Q: What does DFT-r2SCAN give for tetragonal MgV₃Ru₄ (space group No. 123)?
A: The volume per atom is 13.8 Å³/atom.

Task: estimate the DFT-r2SCAN result for rhombohedral Sc₄Rh₂PdAg (space group No. 166).
Answer: volume per atom 17.7 Å³/atom

Task: estimate the DFT-r2SCAN result for monoclinic Y₃Pd₄In₇ (space group No. 12).
Answer: volume per atom 21.8 Å³/atom

Q: What does DFT-r2SCAN give for Cr4GeSe8 (space group F-43m)?
A: The volume per atom is 22.2 Å³/atom.

Q: What does DFT-r2SCAN give for VWSi4 (space group C2/m)?
A: The volume per atom is 13.0 Å³/atom.

Q: What does DFT-r2SCAN give for hexagonal Sc₂ZnAl₃ (space group No. 194)?
A: The volume per atom is 17.6 Å³/atom.

Task: estimate the DFT-r2SCAN result for orthorhombic Y₇NiS₅ (space group No. 63).
Answer: volume per atom 22.3 Å³/atom

Task: estimate the DFT-r2SCAN result for rhombohedral Y₂Ga₂Se (space group No. 166).
Answer: volume per atom 22.3 Å³/atom

Task: estimate the DFT-r2SCAN result for tetragonal Y₂Pt₄AuGa₃ (space group No. 115).
Answer: volume per atom 18.6 Å³/atom

Q: What does DFT-r2SCAN give for Ba3SrTc2N6 (space group P-3m1)?
A: The volume per atom is 21.4 Å³/atom.

Q: What does DFT-r2SCAN give for Y4IrIn3 (space group P4/mmm)?
A: The volume per atom is 24.9 Å³/atom.

Task: estimate the r2SCAN+U result for monoclinic KFeAlF₆ (space group No. 15).
Answer: volume per atom 14.8 Å³/atom

Q: What does DFT-r2SCAN give for tetragonal CaZn₂Si₂ (space group No. 139)?
A: The volume per atom is 17.9 Å³/atom.

Task: estimate the DFT-r2SCAN result for tetragonal SrCuAuSn₂ (space group No. 119).
Answer: volume per atom 24.1 Å³/atom

Task: estimate the DFT-r2SCAN result for monoclinic CaAg(SeO₄)₂ (space group No. 12).
Answer: volume per atom 14.8 Å³/atom

Q: What does DFT-r2SCAN give for Ca2PtAu2 (space group C2/m)?
A: The volume per atom is 22.9 Å³/atom.

Q: What does r2SCAN+U give for trigonal BaNiCo₂Cl₈ (space group No. 147)?
A: The volume per atom is 23.9 Å³/atom.

Q: What does DFT-r2SCAN give for cubic Ti₆Ga₂O (space group No. 225)?
A: The volume per atom is 14.7 Å³/atom.

Task: estimate the DFT-r2SCAN result for tetragonal ordered LiHf₀.₅Ti₀.₅PtIn (space group No. 115).
Answer: volume per atom 16.4 Å³/atom

Task: estimate the DFT-r2SCAN result for B4TeO8 (space group C2/c).
Answer: volume per atom 8.7 Å³/atom

Task: estimate the r2SCAN+rVV10 result for La2MgZnTe5 (space group Cmc21).
Answer: volume per atom 29.9 Å³/atom

Task: estimate the DFT-r2SCAN result for rhombohedral FrPd₂O₃ (space group No. 166).
Answer: volume per atom 19.3 Å³/atom

Task: estimate the DFT-r2SCAN result for monoclinic Dy₃Si₃O₁₀F (space group No. 14).
Answer: volume per atom 12.3 Å³/atom
In the lab, it shows a volume of 12.44 Å³/atom (diffraction).

Q: What does DFT-r2SCAN give for tetragonal La₃AgGa₂ (space group No. 123)?
A: The volume per atom is 27.1 Å³/atom.

Task: estimate the r2SCAN+U result for monoclinic CuPtO₄ (space group No. 14).
Answer: volume per atom 10.3 Å³/atom

Task: estimate the DFT-r2SCAN result for ScAuGa (space group Pnma).
Answer: volume per atom 18.3 Å³/atom

Q: What does r2SCAN+rVV10 give for monoclinic Tl₂PuGeSe₄ (space group No. 10)?
A: The volume per atom is 27.8 Å³/atom.

Task: estimate the DFT-r2SCAN result for tetragonal Y₂CoGa₄Ge₂ (space group No. 139).
Answer: volume per atom 18.4 Å³/atom

Q: What does DFT-r2SCAN give for Dy3S4 (space group I-43d)?
A: The volume per atom is 20.3 Å³/atom.

Task: estimate the DFT-r2SCAN result for cubic ZrNi₄Zn (space group No. 216).
Answer: volume per atom 12.6 Å³/atom

Q: What does r2SCAN+rVV10 give for trigonal ordered K₁.₅Na₀.₅MgCl₄ (space group No. 164)?
A: The volume per atom is 28.2 Å³/atom.

Q: What does DFT-r2SCAN give for tetragonal YCrPt₆ (space group No. 123)?
A: The volume per atom is 16.1 Å³/atom.